DFT results

Q: What does PBEsol give for O₆Sr₂TaTi (space group Fm3̄m)?
A: The computed band gap is 0.00 eV.

Task: estimate the r2SCAN+D3(BJ) result for ordered GeS₀.₂₅Se₁.₇₅ (space group C2).
Answer: computed band gap 2.06 eV

Q: What does SCAN give for AsBi₂In₂Lu (space group P6̄m2)?
A: The computed band gap is 0.00 eV.

Task: estimate the HSE06@PBE result for In2B2N3P (space group Pmm2) (at 2 GPa).
Answer: computed band gap 1.35 eV

Task: estimate the HSE06 result for KTl2AsO4 (space group I-42m).
Answer: computed band gap 1.36 eV

Q: What does PW91 give for AsMg₃N (space group Pnma)?
A: The computed band gap is 1.53 eV.

Task: estimate the GLLB-SC result for CsCu2Cl3 (space group Cmcm) (+4.5% biaxial strain in the (001) plane).
Answer: computed band gap 4.66 eV
In the lab, CsCu2Cl3 (Cmcm) shows an optical gap of 4.33 eV (film, 90 K, optical absorption).

Task: estimate the LDA result for CdPbS₂ (space group P3m1).
Answer: computed band gap 0.93 eV

Task: estimate the PBEsol result for a two-dimensional structure of MoSTe.
Answer: computed band gap 1.01 eV

Q: What does LDA give for ordered Tm₂Mg₀.₅Hg₀.₅S₄ (space group F4̄3m) (in the Tm₄CdHgS₈ lattice)?
A: The computed band gap is 0.00 eV.

Q: What does rev-vdW-DF2 give for AlB2N3 (space group Cm) (at 6 GPa)?
A: The computed band gap is 2.98 eV.

Q: What does PBEsol give for CsCl-type MgPd (space group Pm3̄m) (+2% [001] uniaxial strain)?
A: The computed band gap is 0.00 eV.

Q: What does PBE+D3(BJ) give for ordered GaAs₀.₂₅Sb₀.₇₅ (space group R3m) (+1.5% biaxial strain parallel to (0001))?
A: The computed band gap is 0.00 eV.
In experiments on unstrained GaAs0.25Sb0.75 (alloy, F-43m), the band gap is 0.68 eV (polycrystal, 300 K, optical).

Q: What does PBEsol give for Ca3AsI3 (space group Pm-3m)?
A: The computed band gap is 1.18 eV.

Task: estimate the r2SCANh result for TiSi2O6 (space group C2).
Answer: computed band gap 5.69 eV

Task: estimate the LDA result for ordered MoS₁.₅Se₀.₅ (space group P3m1) (+3% equibiaxial strain in (0001), other strain components zero).
Answer: computed band gap 0.26 eV
Experimentally, MoS1.5Se0.5 (alloy, P63/mmc) has an optical gap of 1.79 eV (1 layer, photoluminescence).